Calculated properties

* Ca3Ag3SbPAs in #174, +1% biaxial strain parallel to (0001), zero out-of-plane strain: DFT (PBEsol) calculated energy band gap 0.00 eV
* IrAg3 in #25: DFT (PBE) mean atomic volume 16.8 Å³ per atom
* Sc2YAlO6 in #146: MACE-MPA-0 (machine-learned potential) B0 157 GPa
* TaVO5 in #107: TPSS (remark: doubtful: it includes the strain energy of another functional's geometry) formation enthalpy -2.35 eV atom⁻¹
* CdHgZnS3 in #156: DFT (PBEsol) mean atomic volume 23.1 Å³ per atom
* HfZrGeTiO8 in I-4: DFT (PBEsol) calculated energy band gap 3.27 eV
* ordered In0.5Ga0.5S in #164: DFT (PBE) conduction-band effective mass 0.17 m_0
* SrHfSb2S2 in P4mm: PET-MAD-S 1.6 (machine-learned potential) formation enthalpy -1.18 eV atom⁻¹
* ordered PdGe0.5Si0.5 in #8: PET-OMat-S (machine-learned potential) VRH shear modulus G 45.31 GPa, VRH Young's modulus 122.0 GPa
* Tb2NiGa12 in P4/nbm: DFT (PBE) formation enthalpy -0.37 eV atom⁻¹
* WSe2 in P63/mmc, on the lattice of WS2: rev-vdW-DF2 (remark: without LO-TO splitting) highest-frequency Γ mode without LO–TO splitting 319 1/cm; vs observed: unstrained WSe2 (P63/mmc): highest zone-centre phonon 310 cm⁻¹ (resonant Raman scattering)
* MnNiSe2 in #164, in the FeNiSe2 lattice: DFT (PBEsol) nearest-neighbor distance averaged over all atoms 2.427 Å, average nearest-neighbor distance at the 8-coordinate Mn site 2.484 Å